First-principles data

* ordered GaSe₀.₇₅S₀.₂₅ [R3m], -0.8% biaxial strain in the (0001) plane: PBE+D3(BJ) strain component in the direction normal to (0001) 0.485 %
* Ba₂SrTi₃O₉ [Cmmm], +0.8% uniaxial strain along [100]: DFT-r2SCAN (remark: doubtful) orientationally averaged effective hole mass (harmonic average) 1.262 mₑ
* CdSc₂Se₄, ultrathin sheet, on the lattice of MgSc2Se4: DFT-r2SCAN ionization potential (IP) 5.58 eV
* TaVS₅ [Pm]: WC N(E) within ~0.2 eV of EF 0.479 states/eV per atom
* ScAl3O6 [R3]: SevenNet-l3i5+D3(BJ) (machine-learned potential) (remark: without LO-TO splitting) highest Γ-point phonon frequency 719 1/cm
* ordered In₀.₂₅Sc₀.₇₅N [Pmm2]: DFT-PBEsol (remark: doubtful) orientationally averaged effective hole mass (harmonic average) 0.409 mₑ
* ScBN2 [R3m]: PET-MAD-S 1.6 (machine-learned potential) (remark: doubtful: the cell is unstable against strain in DFT) c11 -3748 GPa, c12 4057 GPa, c13 129.4 GPa, c33 522.4 GPa, c44 -1145 GPa
* CdAl₄O₇ [C2/c], -1.2% uniaxial strain along [100]: rSCAN average volume per atom 12.1 Å3/atom
* InSbSe₂Te, ultrathin sheet: DFT-HSE06 (remark: doubtful) electron affinity χ 4.84 eV
* L12 Ni₃Si: DFT-PBE orientationally averaged unscreened plasma frequency 1.785 eV, directionally averaged resistivity–mean free path product 25.09 10⁻¹⁶ Ω m², polycrystalline Poisson's ratio ν (Hill average) 0.287, speed of sound (longitudinal, polycrystalline) 6.690 km/s, isotropic aggregate VS 3.654 km/s, θD from elastic constants 549.2 K
* CrSi₂ [P6₄22]: GW (G₀W₀@PBE) computed energy gap 0.50 eV; vs experimental value: band gap = 0.35 eV (C40, single crystal)
* LaNbO₄ [P4̄m2]: DFT-PBE computed Eg (direct) 2.058 eV; vs experimental value: LaNbO4 (monoclinic fergusonite, C2/c): band gap = 4.35 eV (powder, UV-vis diffuse reflectance)
* LiF [Fm-3m], at 5 GPa: GLLB-SC (remark: doubtful) orientationally averaged effective hole mass (harmonic average) 2.720 mₑ
* Cs₂TiF₆ [P3̄m1], +1.5% biaxial strain in the (0001) plane: DFT-PBEsol wavenumber of the lowest-lying optical phonon at the Brillouin zone centre (negative if imaginary) 48.94 1/cm, ε∞ (isotropic average) 2.459, directionally averaged long-wavelength refractive index 1.568, refractive index difference ne − no -0.034
* Co₃Cu [P6̄m2]: DFT-PBE net spin moment 1.18 μB per atom
* NiCu₂Al₃ [P4/mmm]: PET-OMat-S (machine-learned potential) modulus of rigidity (Hill average) 41.34 GPa, isotropic Young's modulus in the Voigt–Reuss–Hill (VRH) scheme 112.3 GPa, c11 148.1 GPa, c12 124.9 GPa, c13 123.1 GPa, c33 152.2 GPa
* Ta3Al5 [Pmmm], +1.2% biaxial strain in the (010) plane: BLYP computed energy gap 0.00 eV
* Y₄Sb₂Se₃ [P4̄3m], on the lattice of Y4Sb2Te3: DFT-PBE average nearest-neighbour interatomic distance 2.977 Å, mean distance between the selenium site and the 4 closest atoms 3.036 Å
* Ba₃SrZr₂O₈ [Amm2]: DFT-r2SCAN lattice constant a 5.911 Å, b 5.910 Å, length of lattice vector c 13.30 Å, volumetric mass density 5.790 g/cm3, average nearest-neighbour interatomic distance 2.235 Å
* MnO₂ [P4₂nm], -1.5% biaxial strain in the (001) plane: DFT-PBE net spin moment 0.00 μB per atom
* Sn₃SSe₂ [Cmmm]: DFT-PBEsol heat of formation -0.44 eV atom⁻¹
* LaNaO₂ [R3̄m]: B3LYP computed energy gap 3.67 eV
* wurtzite BeTe: PBE0 computed Eg (direct) 4.164 eV; vs experimental value: BeTe (zinc blende, F-43m): smallest direct gap = 4.1 eV (300 K, optical reflection)
* Pb₂FeNbO₆ [Pmm2], no spin: DFT-PBEsol average volume per atom 12.1 Å3/atom
* WMoSSe3 [Pmn21]: GFN1-xTB (tight binding) CBM effective mass 0.82 mₑ
* V₂Sn₂S₇Se [P3m1], -1% uniaxial strain along [11-20]: PBE+D3(BJ) average volume per atom 19.9 Å3/atom
* Pr₂CuS₄ [I4/mmm], at 1 GPa: DFT-PBEsol N(E) within ~0.2 eV of EF 2.357 states/eV per atom, DOS spin polarization near EF 95.40 %, maximum spin magnetic moment on a single atom 1.887 μ_B
* TaW₂MoSe₈ [P3m1], -1.2% biaxial strain in the (0001) plane: PBE+D3(BJ) N(E) within ~0.4 eV of EF 0.212 states/eV per atom, total energy per atom referenced to zero strain 4.286 meV atom⁻¹, average in-plane stress (σxx + σyy)/2 (tensile > 0) -2.764 GPa
* WTiO4 [Pmmm], +1.5% biaxial strain in the (100) plane: SCAN N(E) within ~0.4 eV of EF 0.420 states/eV per atom
* δ-YH₂: DFT-r2SCAN N(E) within ~0.2 eV of EF 0.215 states/eV per atom, Fermi velocity averaged over the Fermi surface 6.735 10⁵ m/s, modulus of rigidity (Hill average) 57.12 GPa, isotropic Young's modulus in the Voigt–Reuss–Hill (VRH) scheme 140.0 GPa, c11 136.4 GPa, c12 59.43 GPa; vs experimental value: shear modulus = 56.6 GPa (polycrystal, resonant ultrasound spectroscopy), Young's modulus = 139 GPa (polycrystal, resonant ultrasound spectroscopy)
* NaTaN₂ [R3̄m], +4.5% biaxial strain in the (0001) plane: DFT-PBEsol (remark: without LO-TO splitting) highest Γ-point phonon frequency 614 1/cm
* ordered RuCl₁.₅Br₁.₅ [Pm]: DFT (LDA) (remark: doubtful) N(E) within ~0.4 eV of EF 0.588 states/eV per atom